First-principles data

orthorhombic Ta<sub>3</sub>MoSe<sub>8</sub> (Immm), at 20 GPa | DFT (PBE) | density of states within about 0.4 eV of the Fermi energy: 0.546 states/eV per atom
orthorhombic ordered Sn<sub>0.75</sub>Ge<sub>0.25</sub>O<sub>2</sub> (Cmmm) | SevenNet-0 (machine-learned potential) | energy relative to the Immm ordering: -6.107 meV/atom
MgHfInC (P-6m2) | DFT (PBEsol) | formation energy per atom: -0.3 eV/atom
tetragonal ordered MgS<sub>0.5</sub>Se<sub>0.5</sub> (P-4m2), -0.5% uniaxial strain along [110] | DFT (PBEsol) (remark: without LO-TO splitting) | highest phonon wavenumber at q = 0 (without LO–TO splitting): 327 1/cm
HfNbO6Pb2 (P4/mmm, tetragonal), ε_[001] = -1%, uniaxial | MACE-MPA-0 (machine-learned potential) | cell volume per atom: 14 Å³/atom
monoclinic CoNiF<sub>4</sub> (P2<sub>1</sub>/c), -1.5% uniaxial strain along [010] | DFT (PBEsol) | cell volume per atom: 11 Å³/atom
hexagonal ordered Ge<sub>0.75</sub>Si<sub>0.25</sub> (P-6m2), +3% uniaxial strain along [0001], other dimensions held | PET-OMAD-S (machine-learned potential) | lowest optical-branch frequency at the BZ center (negative for an imaginary mode): 52.14 1/cm
NaCl-type GaP | DFT (r2SCAN) (remark: doubtful: it includes the strain energy of another functional's geometry) | relative energy vs. the sphalerite-type polymorph: 470.0 meV/atom
TiSSe (P3m1), on the lattice of HfSSe | rev-vdW-DF2 | elastic stiffness coefficient c<sub>33</sub>: 12.98 GPa | elastic stiffness coefficient c<sub>44</sub>: 8.17 GPa
CdCr<sub>2</sub>S<sub>4</sub> thiospinel, +0.75% biaxial strain in the (001) plane | DFT (PBE) | lowest optical-branch frequency at the BZ center (negative for an imaginary mode): 90.28 1/cm
Zr4C3N (R-3m), on the lattice of Ti4C3N | DFT (PBE) | density of states within about 0.2 eV of the Fermi energy: 0.162 states/eV per atom
NaSn3 (Pm-3m), -1.2% uniaxial strain along [001] | DFT (PBEsol) | density of states within about 0.2 eV of the Fermi energy: 0.430 states/eV per atom | strain-induced change in total energy: 0.675 meV/atom | stress along the uniaxial loading direction (positive for tension): -0.526 GPa
orthorhombic SiP2 (Pbam), +4.5% shear strain between [010] and [001] | r²SCAN+D3(BJ) | average nearest-neighbor distance: 2.240 angstrom | shortest P–X distance (X in the first shell): 2.232 angstrom | d<sub>max</sub> from P to its first coordination shell: 2.326 angstrom
antiperovskite Na<sub>3</sub>OCl, -1% biaxial strain in the (111) plane | PBEsol+D3(BJ) | calculated band gap: 2.2 eV
orthorhombic TiNbN<sub>2</sub> (Pmm2) | DFT (PBEsol) | cell volume per atom: 10 Å³/atom
rhombohedral CrMoC<sub>2</sub> (R-3m), -1% biaxial strain in the (0001) plane | rSCAN | total magnetic moment per atom: 0.5 Bohr magnetons per atom
diamond-cubic Ge (Fd-3m), at 8 GPa | CHGNet 0.3.0 (machine-learned potential) | cell volume per atom: 22 Å³/atom [experimental value: Ge (Fd-3m) at ambient pressure: volume 22.64 Å³/atom (298 K, diffraction)]
monoclinic HfSi<sub>5</sub>N<sub>8</sub> (Pm) | SevenNet-l3i5 (machine-learned potential) (remark: without LO-TO splitting) | highest phonon wavenumber at q = 0 (without LO–TO splitting): 1049 1/cm
rhombohedral ordered Ga<sub>0.75</sub>Al<sub>0.25</sub>N (R-3m), +0.75% biaxial strain in the (0001) plane | PET-OMat-S (machine-learned potential) | cell volume per atom: 10 Å³/atom
monoclinic AgCuS<sub>2</sub> (P2<sub>1</sub>/c), +2.4% biaxial strain in the (001) plane, other dimensions held | PBE+D3 | density of states within about 0.2 eV of the Fermi energy: 0.408 states/eV per atom
orthorhombic K<sub>5</sub>RbS<sub>6</sub> (Amm2), -1.5% biaxial strain in the (100) plane | PET-MAD-S 1.6 (machine-learned potential) | strain-induced change in total energy: 1.785 meV/atom | mean in-plane stress (negative in compression): -0.608 GPa
orthorhombic NbW<sub>3</sub> (Cmmm) | DFT (PBEsol) | density of states within about 0.2 eV of the Fermi energy: 0.393 states/eV per atom | avg. Fermi velocity v<sub>F</sub>: 7.460 10⁵ m/s
Ta4V2C3N3 (P-62m) | DFT (PBE) (remark: doubtful: it includes the strain energy of another functional's geometry) | formation energy per atom: -0.8 eV/atom
monoclinic ordered Ge<sub>0.5</sub>Si<sub>2.5</sub>N<sub>4</sub> (Pm) | GFN1-xTB (tight binding) | directionally averaged hole effective mass (harmonic mean): 1.849 m₀